Simulation summary

We ran r²SCAN on Si$_8$CGe$_7$ in C2 and found that its lattice parameter a is 12.02 Å, its lattice parameter b is 5.386 Å, its cell parameter along the c axis is 10.78 Å, its crystal density is 3.963 g/cm³, its mean NN distance is 2.242 Å and its ∠(a, c) of the conventional cell is 116.5 °.
When WTe$_2$ (tungsten ditelluride) in R3m is calculated with DFT-LDA, the computed bandgap is 0.85 eV. Measurements on WTe2 (1T', 6-layer polytype) find a band gap of 0.06 eV (quantum spin Hall monolayer on bilayer graphene/6H-SiC, ARPES).
When LaYSc$_2$O$_6$ in Cm (+1.5% uniaxial strain along [100]) is calculated with r²SCAN, the lattice parameter a is 13.67 Å, the lattice parameter b is 3.490 Å, the cell parameter along the c axis is 6.378 Å, the crystal density is 5.112 g/cm³, the mean NN distance is 2.106 Å and the shortest Y–neighbor distance in the first coordination shell is 2.222 Å.
We ran GGA-PBE on GaBSb$_2$ in R3m and found that its crystal density is 5.620 g/cm³, its mean NN distance is 2.403 Å, its lattice parameter a is 4.050 Å, its cell parameter along the c axis is 20.23 Å and its average distance from the Sb site to the atoms in its nearest-neighbour shell is 2.457 Å.
We ran GGA-PBE on a sheet of GeGaSbTe$_4$ and found that its density of states at the Fermi energy is 0.454 states/eV per atom.
When M'-type dysprosium tantalate (-2% uniaxial strain along [010]) is calculated with r2SCANh (remark: not the ground state), the largest single-site spin moment (m$_{max}$) is 4.941 μB.
When MgPbF$_6$ in P4/mmm is calculated with GGA-PBEsol, the computed bandgap is 0.00 eV.
We ran GGA-PBEsol on Zr$_3$Si$_3$N$_8$ in R3 (-4.5% biaxial strain in the (0001) plane) and found that its (0001) out-of-plane strain is 2.846 %.
We ran LDA (VWN) on Mg$_2$CdZnO$_4$ in P4/mmm (-1.5% biaxial strain in the (001) plane) and found that its computed bandgap is 0.17 eV.
We ran MACE-MPA-0 (machine-learned potential) on Si$_3$CO$_8$ in C2 and found that its Voigt–Reuss–Hill shear modulus is 48.33 GPa and its VRH Young's modulus is 97.50 GPa.
We ran r2SCAN+rVV10 on MgTi$_2$O$_4$ in Fd$\bar{3}$m and found that its total magnetic moment per atom is 0.27 μB/atom.
We ran GGA-PBEsol on CdSnSi2O6 in C2/c and found that its mean atomic volume is 12.8 A^3/atom.
We ran r²SCAN on ordered Ta$_{0.5}$Nb$_{0.5}$N in P$\bar{6}$m2 (remark: without LO-TO splitting) and found that its maximum zone-center phonon frequency (no LO-TO splitting) is 668 1/cm.
We ran GGA-PBE on Ti$_2$NbN$_3$ in P$\bar{3}$m1 (-1.5% uniaxial strain along [0001]) and found that its DOS within ~0.2 eV of E$_F$ is 0.448 states/eV per atom, its strain-induced change in total energy is 2.450 meV/atom and its longitudinal stress in uniaxial tension (+) or compression (−) is -5.009 GPa.
When B1 rubidium iodide (at 3 GPa) is calculated with GGA-PBEsol, the harmonic average of the effective mass of holes over crystal directions is 0.804 mₑ.
We ran rSCAN on ordered Hf$_{0.2}$Ti$_{0.8}$N in I4/m and found that its DOS within ~0.2 eV of E$_F$ is 0.439 states/eV per atom.
We ran PW91 on t-zirconia (+2% uniaxial strain along [001]) and found that its mean atomic volume is 11.7 A^3/atom. Experiment gives unstrained ZrO2 (P42/nmc) a volume of 11.16 Å³/atom (diffraction).
When VNb$_2$WC$_4$ in Pmm2 (on the lattice of TaNb2WC4) is calculated with GGA-PBEsol, the DOS within ~0.2 eV of E$_F$ is 0.733 states/eV per atom.
We ran r²SCAN on 33R-silicon carbide (-0.8% uniaxial strain along [0001]) and found that its mean atomic volume is 10.3 A^3/atom. When unstrained SiC (P3m1) is measured, the volume is 10.35 Å³/atom (diffraction).
When FeSe (iron selenide) in P4/nmm is calculated with rev-vdW-DF2 (remark: doubtful), the DOS within ~0.2 eV of E$_F$ is 0.752 states/eV per atom and the average electron speed at the Fermi level is 2.487 10⁵ m/s.
We ran GGA-PBEsol on VTaC2 in P4/mmm and found that its second-order elastic constant C$_{13}$ is 115.4 GPa, its second-order elastic constant C$_{33}$ is 751.4 GPa and its second-order elastic constant C$_{44}$ is 182.7 GPa.
When Cd6SSe2Te3 in Cm (-1.5% biaxial strain in the (001) plane) is calculated with PET-OMAD-S (machine-learned potential), the strain-induced change in total energy is 2.418 meV/atom and the average in-plane stress (tensile positive) is -0.856 GPa.
We ran rev-vdW-DF2 on Ge$_2$Si$_3$C$_3$Sn$_2$ in R3m and found that its E$_{form}$ is 0.38 eV atom⁻¹.
When half-Heusler LuNiSb is calculated with HSE, the computed bandgap is 0.35 eV.
We ran PBE+rVV10L on LaNi$_3$Sn$_2$ in P6/mmm and found that its DOS within ~0.2 eV of E$_F$ is 1.030 states/eV per atom.
We ran HSE06@PBE on AlBN$_2$ in Pmc2$_1$ (+2% uniaxial strain along [100]) and found that its computed bandgap is 5.69 eV.
We ran GGA-PBE on ZrCuInBi in P4/nmm (-1% biaxial strain in the (001) plane) and found that its mean atomic volume is 21.2 A^3/atom.
We ran PET-OMat-S (machine-learned potential) on TiCoSi4 in Amm2 and found that its E$_{form}$ is -0.29 eV atom⁻¹.
When LiNaO in P4/nmm is calculated with GGA-PBEsol, the mean atomic volume is 10.1 A^3/atom.
When BaHF (barium hydride fluoride) in F$\bar{4}$3m is calculated with LAK, the mean atomic volume is 20.9 A^3/atom.
We ran GGA-PBEsol on Nb$_2$VN$_3$ in Immm (at 3 GPa) and found that its lattice parameter a is 3.019 Å, its lattice parameter b is 4.296 Å, its cell parameter along the c axis is 9.075 Å, its crystal density is 7.867 g/cm³, its mean NN distance is 2.109 Å and its shortest V–neighbor distance in the first coordination shell is 2.068 Å.
We ran r²SCAN on Rb$_3$FeSn$_2$O$_7$ in C2/c and found that its computed gap between occupied and unoccupied bands at the sampled k-points (may overestimate the band gap, reported as 0 below 0.1 eV) is 2.44 eV.